First-principles data

- CuOBr (space group Pna21, #33): r2SCAN (remark: doubtful: it includes the strain energy of another functional's geometry) formation enthalpy -0.5 eV/atom
- Sc8AsPBi6 (space group Immm, #71), biaxially strained by +1% in the (100) plane: r2SCAN largest Bi–ligand distance in the first coordination shell 3.137 angstrom, strain perpendicular to the (100) plane -0.722 %
- Zr2N2O (space group I4/mmm, #139): LDA (remark: doubtful) hole effective mass (harmonic mean over directions) 0.739 m0
- Rh8Ag (space group I4/mmm, #139): optPBE-vdW D(E) averaged from about 0.2 eV below to about 0.2 eV above E_F 1.558 states/eV per atom
- Cr2PtCu (space group P4/mmm): HSE12 mean atomic volume 15 A^3/atom
- CaGdSeS (space group P4mm, #99): PBEsol (remark: not the ground state) ρ_calc 5.579 g/cc, ⟨d_NN⟩ 2.787 angstrom, unit cell dimension a 4.019 angstrom, c-axis length 11.37 angstrom, ⟨d⟩ from the Gd site to its 6 NNs 2.842 angstrom
- Pd3Au2Ga2 (space group C2/m): r2SCAN bulk modulus K 120 GPa
- Hf3Ge2 (space group P4/mbm, #127), biaxially strained by -2.4% in the (001) plane: PET-OMAD-S (machine-learned potential) energy difference ΔE with respect to the unstrained lattice 15.47 meV atom⁻¹, average in-plane normal stress (+ tensile, − compressive) -5.501 GPa
- V2Ti4C3N3 (space group P3m1, #156): PET-OMat-S (machine-learned potential) formation enthalpy -0.8 eV/atom
- HfNbS4 (space group P2/m): MN12-SX D(E) averaged from about 0.2 eV below to about 0.2 eV above E_F 0.281 states/eV per atom
- Pb2ZnSnTe4 (space group P4/mmm), at 1 GPa: r2SCAN D(E) averaged from about 0.2 eV below to about 0.2 eV above E_F 0.146 states/eV per atom
- HfNi2Al5 (space group I4/mmm, #139), biaxially strained by -1.5% in the (001) plane: r²SCAN+rVV10 D(E) averaged from about 0.2 eV below to about 0.2 eV above E_F 0.270 states/eV per atom, energy difference ΔE with respect to the unstrained lattice 5.410 meV atom⁻¹, average in-plane normal stress (+ tensile, − compressive) -4.184 GPa
- MgMn2Zn3S2Se4 (space group Cm, #8): r2SCAN mean atomic volume 23 A^3/atom
- ilmenite-type ZnTiO3 (space group R-3): HSE06 unit cell dimension a 5.073 angstrom, c-axis length 13.93 angstrom, ρ_calc 5.173 g/cc, ⟨d_NN⟩ 1.900 angstrom, min. O–1NN distance 1.867 angstrom, largest O–ligand distance in the first coordination shell 2.245 angstrom; vs experiment: a = 5.078, c = 13.924 Å (single crystal, single-crystal X-ray diffraction), density 5.16 g/cm³
- CTe2 (space group Pbcn, #60): evGW0@r²SCAN calculated band gap 2.5 eV
- Hf2NiAl3 (space group R-3m): LDA (remark: doubtful: it includes the strain energy of another functional's geometry) formation enthalpy -0.5 eV/atom
- Ga2SeTe2 (space group Imm2, #44), +2.25% uniaxial strain parallel to [100]: PBEsol energy difference ΔE with respect to the unstrained lattice 2.641 meV atom⁻¹, longitudinal stress in uniaxial tension (+) or compression (−) 1.347 GPa
- CoGe2 (space group P42/mnm, #136): mBEEF D(E) averaged from about 0.2 eV below to about 0.2 eV above E_F 0.442 states/eV per atom
- ZnAl4As4S (space group R3m, #160): HSE06 mean atomic volume 22 A^3/atom
- Ni3AgSn3 (space group Cm): PBEsol formation enthalpy -0.1 eV/atom
- CsCl-type RhIn (space group Pm-3m), +1.5% biaxial strain in the (001) plane: r2SCAN D(E) averaged from about 0.2 eV below to about 0.2 eV above E_F 0.504 states/eV per atom, average v_F 4.302 10⁵ m/s, energy difference ΔE with respect to the unstrained lattice 1.002 meV atom⁻¹, average in-plane normal stress (+ tensile, − compressive) 1.958 GPa
- Hf5ZrZn2O2 (space group Amm2), at 4 GPa: PET-OMAD-S (machine-learned potential) mean atomic volume 16 A^3/atom
- Ca4O2TeSe (space group Amm2, #38): SG4 hole effective mass (harmonic mean over directions) 0.380 m0
- CsMnBr3 (space group P63/mmc, #194), biaxially strained by +1% in the (0001) plane: r2SCAN (remark: not the ground state) electron effective mass m* 1.50 m0